Calculated properties

* CsCd₄P₂As (P4/mmm, No. 123): r²SCAN density 5.521 g/cm³, mean distance to the nearest neighbour 2.814 Å, lattice constant a 4.470 Å, lattice constant c 10.83 Å, mean distance from the Cd site to its 4 nearest neighbours 2.745 Å
* BaAg₂MoS₄ (I222, No. 23): r²SCAN (remark: not the ground state) density 4.905 g/cm³, mean distance to the nearest neighbour 2.468 Å, lattice constant a 6.673 Å, lattice constant b 7.195 Å, lattice constant c 8.141 Å, mean distance from the Mo site to its 4 nearest neighbours 2.303 Å
* Cd₂ZnTe₃ (Cmc2₁, No. 36): r²SCAN density 5.654 g/cm³, mean distance to the nearest neighbour 2.742 Å, lattice constant a 4.512 Å, lattice constant b 23.59 Å, lattice constant c 7.426 Å, mean distance from the Te site to its 4 nearest neighbours 2.778 Å
* Sr₂Ca₂Zn₂P₂BiSb (Cm, No. 8): HSE06 density 4.769 g/cm³, mean distance to the nearest neighbour 2.742 Å, lattice constant a 16.29 Å, lattice constant b 4.353 Å, lattice constant c 7.649 Å, β of the conventional cell 90.44 °
* Zn₇Se₂Te₅ (C2/m, No. 12): PBEsol density 6.297 g/cm³, mean distance to the nearest neighbour 2.549 Å, lattice constant a 14.34 Å, lattice constant b 3.887 Å, lattice constant c 11.90 Å, β of the conventional cell 94.85 °
* Sr₂CuIn₃ (Cm, No. 8): r²SCAN density 5.879 g/cm³, mean distance to the nearest neighbour 2.975 Å, lattice constant a 11.56 Å, lattice constant b 4.870 Å, lattice constant c 7.964 Å, β of the conventional cell 132.7 °
* Rh₄Sn₃Pb₅ (P4̄3m, No. 215), +2.4% uniaxial strain along [110]: r²SCAN density 10.74 g/cm³, mean distance to the nearest neighbour 2.792 Å, shortest distance from Pb to its first shell of neighbours 2.748 Å, longest distance from Pb to its first shell of neighbours 3.301 Å, mean transverse strain -1.007 %
* Ge₂Si₅C (Cmm2, No. 35): r²SCAN density 3.434 g/cm³, mean distance to the nearest neighbour 2.155 Å, lattice constant a 7.388 Å, lattice constant b 7.435 Å, lattice constant c 5.241 Å, mean distance from the Ge site to its 4 nearest neighbours 2.302 Å
* PbGe₃Si₂N₈ (R3̄m, No. 166): r²SCAN density 6.904 g/cm³, mean distance to the nearest neighbour 1.881 Å, lattice constant a 5.840 Å, lattice constant c 14.49 Å, mean distance from the Pb site to its 6 nearest neighbours 2.168 Å
* Hf₂Co (I4/mcm, No. 140): r²SCAN density 12.94 g/cm³, mean distance to the nearest neighbour 2.676 Å, lattice constant a 6.221 Å, lattice constant c 5.516 Å, mean distance from the Hf site to its 15 nearest neighbours 3.131 Å
* Ba2SrSc (P4mm): PBEsol density 3.760 g/cm³, mean distance to the nearest neighbour 3.751 Å, lattice constant a 4.212 Å, lattice constant c 10.14 Å, mean distance from the Sc site to its 14 nearest neighbours 3.993 Å
* SrNbO₃ (P4/mbm, No. 127): r²SCAN density 5.796 g/cm³, mean distance to the nearest neighbour 2.158 Å, lattice constant a 5.686 Å, lattice constant c 4.050 Å, shortest distance from Nb to another atom 2.025 Å
* AgBSe₂ (Cc, No. 9), at 8 GPa: r²SCAN density 6.702 g/cm³, mean distance to the nearest neighbour 2.143 Å, shortest distance from Ag to its first shell of neighbours 2.639 Å, longest distance from Ag to its first shell of neighbours 2.734 Å, change in volume -26.48 %
* Cs₂AgTaSe₄ (Fddd, No. 70): PBEsol density 5.291 g/cm³, mean distance to the nearest neighbour 2.737 Å, lattice constant a 6.034 Å, lattice constant b 14.45 Å, lattice constant c 25.06 Å, mean distance from Ta to its 4 nearest neighbours 2.413 Å
* Al₄NSb₃ (I4̄2m, No. 121): r²SCAN density 4.416 g/cm³, mean distance to the nearest neighbour 2.224 Å, lattice constant a 5.744 Å, lattice constant c 11.10 Å, mean distance from the N site to its 4 nearest neighbours 1.955 Å
* GaAl5Sb6 (C222): r²SCAN density 4.395 g/cm³, mean distance to the nearest neighbour 2.671 Å, lattice constant a 6.176 Å, lattice constant b 18.53 Å, lattice constant c 6.177 Å, mean distance from the Sb site to its 4 nearest neighbours 2.674 Å
* Nb2Co (I4/mmm): r²SCAN density 8.588 g/cm³, mean distance to the nearest neighbour 2.652 Å, lattice constant a 2.875 Å, lattice constant c 11.45 Å, mean distance from the Nb site to its 14 nearest neighbours 2.991 Å
* SnRuGe (F4̄3m, No. 216): r²SCAN density 8.438 g/cm³, mean distance to the nearest neighbour 2.654 Å, lattice constant a 6.128 Å, mean distance from the Ru site to its 8 nearest neighbours 2.654 Å
* BAl₆P₆As (R3m, No. 160): HSE06 density 2.621 g/cm³, mean distance to the nearest neighbour 2.292 Å, lattice constant a 3.804 Å, lattice constant c 65.74 Å, mean distance from the B site to its 4 nearest neighbours 2.201 Å
* Ag₂CdGeSe₄ (I4̄, No. 82): r²SCAN density 5.617 g/cm³, mean distance to the nearest neighbour 2.485 Å, lattice constant a 6.061 Å, lattice constant c 11.53 Å, mean distance from Ag to its 4 nearest neighbours 2.658 Å
* SrV₂PdS₈ (P3̄, No. 147): r²SCAN density 3.502 g/cm³, mean distance to the nearest neighbour 2.259 Å, lattice constant a 5.987 Å, lattice constant c 8.436 Å, mean distance from the S site to its first shell of neighbours 2.256 Å
* Lu2Al2GaN5 (R-3m): r²SCAN density 8.575 g/cm³, mean distance to the nearest neighbour 2.161 Å, lattice constant a 3.115 Å, lattice constant c 37.58 Å, mean distance from the Al site to its 6 nearest neighbours 2.127 Å
* orthorhombic silicon(IV) selenide: r2SCAN+D3(BJ) density 3.682 g/cm³, mean distance to the nearest neighbour 2.281 Å, lattice constant a 5.944 Å, lattice constant c 5.839 Å, mean distance from Se to its 2 nearest neighbours 2.281 Å; vs experimental value: density 3.65 g/cm³, a = 5.998, b = 9.669, c = 5.851 Å (diffraction, on the paper's own axes)
* BaSrRuCdO₆ (Cm, No. 8): r²SCAN density 6.388 g/cm³, mean distance to the nearest neighbour 2.083 Å, lattice constant a 10.01 Å, lattice constant b 5.784 Å, lattice constant c 5.870 Å, β of the conventional cell 125.1 °